Calculated properties

[DFT (PBEsol)] ordered Si₀.₈₇₅Ge₀.₁₂₅ (#215): Poisson's ratio (Hill average) = 0.228, Vickers hardness (empirical estimate) = 9.100 GPa, longitudinal speed of sound in a polycrystal = 7.890 km/s, transverse speed of sound in a polycrystal = 4.685 km/s, elastic Debye temperature = 565.7 K
[DFT (PBE)] SnSi3C2Ge2 (Cm), -1% uniaxial strain along [100]: density of states within about 0.2 eV of the Fermi level = 0.088 states/eV per atom, energy relative to the unstrained cell = 1.240 meV/atom, uniaxial stress, positive in tension = -2.229 GPa
[DFT (PBEsol)] GaAlBi2 (P3m1), -4.5% uniaxial strain along [0001]: lattice constant a = 4.519 Å, lattice constant c = 7.031 Å, density = 6.875 g/cm³, mean distance to the nearest neighbour = 2.705 Å, shortest distance from Ga to its first shell of neighbours = 2.698 Å, longest distance from Ga to its first shell of neighbours = 2.734 Å
[DFT-LDA] CoPtGeSi (#31): density of states within about 0.2 eV of the Fermi level = 0.212 states/eV per atom
[r2SCAN meta-GGA] LaIrGe₃ (#107), +2% biaxial strain in the (001) plane: lattice constant a = 4.537 Å, lattice constant c = 9.922 Å, density = 8.927 g/cm³, mean distance to the nearest neighbour = 2.611 Å, shortest distance from La to its first shell of neighbours = 3.279 Å, longest distance from La to its first shell of neighbours = 3.581 Å; vs measured: unstrained LaIrGe3 (I4mm): a = 4.434 Å (single crystal, 300 K, single-crystal X-ray diffraction)
[r2SCAN meta-GGA] ordered Ta₀.₆Nb₀.₄C (#12), -1% uniaxial strain along [010]: longest distance from C to its first shell of neighbours = 2.267 Å, mean transverse strain = 0.238 %
[r2SCAN meta-GGA] Cd₃HgZn₂Te₆ (#8): density = 6.017 g/cm³, mean distance to the nearest neighbour = 2.731 Å, lattice constant a = 16.83 Å, lattice constant b = 4.517 Å, lattice constant c = 10.83 Å, β of the conventional cell = 106.0 °
[PBE+D3(BJ)] BiTaTe4 (P-6m2): density = 8.814 g/cm³, mean distance to the nearest neighbour = 2.970 Å, lattice constant a = 3.682 Å, lattice constant c = 14.44 Å, mean distance from the Ta site to its 6 nearest neighbours = 2.800 Å
[HSE03] sodium ferrite (#166) (remark: doubtful: the run may have ended in a false, metastable or unconverged electronic or spin state): largest spin moment on one atom = 0.910 μB; vs measured: NaFeO2 (β, Pna21): ordered moment 4.2 μB (for Fe, 290 K)
[PBE0] cubic PTO, started as Pm-3m (remark: doubtful: it includes the strain energy of another functional's geometry): energy relative to the P4mm structure = 31.96 meV/atom
[HSE06@PBE] InAlPAs (Pmm2), +1.5% biaxial strain in the (001) plane: theoretical smallest direct gap = 1.780 eV
[r2SCAN meta-GGA] dicalcium germanide (#225): energy of formation = -0.7 eV/atom